Computed values

Fe3B2 [P4/mbm], at 1.5 GPa | LDA | net magnetization: 0.97 Bohr magnetons per atom
Fe2AlB2 MAB phase, +3.6% shear strain between [100] and [001] | TASK | net magnetization: 0.62 Bohr magnetons per atom [expt.: unstrained Fe2AlB2 (orthorhombic Fe2AlB2 type, Cmmm): saturation moment per atom = 0.5 μB (powder, SQUID magnetometry)]
Fe11Si [Cmmm], spins ferromagnetic | AM05 | net magnetization: 1.87 Bohr magnetons per atom
TiFeNi2 [I4/mmm], on the lattice of TiFePt2 | WC (remark: doubtful) | net magnetization: 0.64 Bohr magnetons per atom
FeCo8 [I4/mmm], -1.6% uniaxial strain along [100] | r²SCAN | net magnetization: 1.89 Bohr magnetons per atom
LaCuF6 [R-3] | sX-LDA | net magnetization: 0.25 Bohr magnetons per atom
V3Pd7 [C2/m], spins ferromagnetic | r²SCAN | net magnetization: 0.55 Bohr magnetons per atom
PbRuO3 [P63/mmc], on the lattice of BaRuO3 | PBEsol | net magnetization: 0.13 Bohr magnetons per atom
FeSi-type chromium monogermanide | PBEsol | net magnetization: 0.37 Bohr magnetons per atom
VCuO2 [P63/mmc] | TM | net magnetization: 0.11 Bohr magnetons per atom
americium oxychloride [P4/nmm], +1.5% uniaxial strain along [110] | mBEEF | net magnetization: 2.00 Bohr magnetons per atom
FeNi7 [P-6m2] | BEEF-vdW | net magnetization: 0.86 Bohr magnetons per atom